Computed values

When Ru3WSi4 (space group R3) is calculated with PBEsol (remark: without LO-TO splitting), the highest-frequency Γ mode without LO–TO splitting is 435 cm^-1. We ran PET-OMAD-S (machine-learned potential) on Zn2CuNb (space group P4/mmm) (remark: without LO-TO splitting) and found that its highest-frequency Γ mode without LO–TO splitting is 231 cm^-1. We ran vdW-DF3-opt2 on Hf2ZrRh (space group P4/mmm) (remark: without LO-TO splitting) and found that its highest-frequency Γ mode without LO–TO splitting is 188 cm^-1. We ran r2SCAN on TaMoSiC3 (space group P3m1) (remark: without LO-TO splitting) and found that its highest-frequency Γ mode without LO–TO splitting is 739 cm^-1. When Ga3InP3Sb (space group R3m) (+0.5% biaxial strain parallel to (0001)) is calculated with r2SCAN (remark: without LO-TO splitting), the highest-frequency Γ mode without LO–TO splitting is 364 cm^-1. When TaLaBa2Se6 (space group R-3) is calculated with PBEsol (remark: without LO-TO splitting), the highest-frequency Γ mode without LO–TO splitting is 248 cm^-1. When RuZr2 (space group P-3m1) (at the lattice parameters of Ta2Ru) is calculated with r2SCAN (remark: without LO-TO splitting), the highest-frequency Γ mode without LO–TO splitting is 241 cm^-1. When Zn2AgTi (space group Fm-3m) (at the lattice parameters of ZrAgZn2) is calculated with PET-OMat-S (machine-learned potential) (remark: without LO-TO splitting), the highest-frequency Γ mode without LO–TO splitting is 186 cm^-1. We ran PBEsol on Ga2CuAsS2 (space group I-4m2) (-1% strain applied along the [100] axis) (remark: without LO-TO splitting) and found that its highest-frequency Γ mode without LO–TO splitting is 347 cm^-1. We ran PET-OMAD-S (machine-learned potential) on AlGaIn2N4 (space group P3m1) (remark: without LO-TO splitting) and found that its highest-frequency Γ mode without LO–TO splitting is 740 cm^-1. We ran r2SCAN on Ga2PdCaSi (space group I4mm) (remark: without LO-TO splitting) and found that its highest-frequency Γ mode without LO–TO splitting is 337 cm^-1. When ZrCdRb2O4 (space group I-4) (at the lattice parameters of K2CdZrO4) is calculated with r2SCAN (remark: without LO-TO splitting), the highest-frequency Γ mode without LO–TO splitting is 753 cm^-1. We ran r2SCAN on Ce2N2Se (space group P-3m1) (remark: without LO-TO splitting) and found that its highest-frequency Γ mode without LO–TO splitting is 468 cm^-1. We ran r2SCAN on WTi4 (space group I4/m) (remark: without LO-TO splitting) and found that its highest-frequency Γ mode without LO–TO splitting is 267 cm^-1. When Ga2Au2Ba (space group I4/mmm) is calculated with SOGGA (remark: without LO-TO splitting), the highest-frequency Γ mode without LO–TO splitting is 171 cm^-1. When Mo3NbTi (space group R3m) is calculated with HSE06 (remark: without LO-TO splitting), the highest-frequency Γ mode without LO–TO splitting is 275 cm^-1. When W4TiSc (space group F-43m) is calculated with PET-OMAD-S (machine-learned potential) (remark: without LO-TO splitting), the highest-frequency Γ mode without LO–TO splitting is 282 cm^-1. When Al3P2As (space group Imm2) (-1.6% biaxial strain in the (001) plane) is calculated with r2SCAN (remark: without LO-TO splitting), the highest-frequency Γ mode without LO–TO splitting is 447 cm^-1. We ran optB88-vdW on SnZnRhRu (space group F-43m) (remark: without LO-TO splitting) and found that its highest-frequency Γ mode without LO–TO splitting is 187 cm^-1. When ZnCuAg2 (space group C2/m) is calculated with r2SCAN (remark: without LO-TO splitting), the highest-frequency Γ mode without LO–TO splitting is 201 cm^-1. When AlHf2C (space group R-3m) is calculated with PET-OMAD-S (machine-learned potential) (remark: without LO-TO splitting), the highest-frequency Γ mode without LO–TO splitting is 603 cm^-1. We ran r2SCAN on alpha-V2O5 (+0.5% biaxial strain parallel to (001)) (remark: without LO-TO splitting) and found that its highest-frequency Γ mode without LO–TO splitting is 1047 cm^-1. Experiment gives unstrained V2O5 (Pmmn) a highest zone-centre phonon of 992 cm⁻¹ (Raman spectroscopy). When Al2Ga3N4P (space group R3m) (+1% biaxial strain parallel to (10-10)) is calculated with PBEsol (remark: without LO-TO splitting), the highest-frequency Γ mode without LO–TO splitting is 700 cm^-1. We ran HISS on GeCu2O4 (space group Fddd) (+2% biaxial strain parallel to (110)) (remark: without LO-TO splitting) and found that its highest-frequency Γ mode without LO–TO splitting is 845 cm^-1.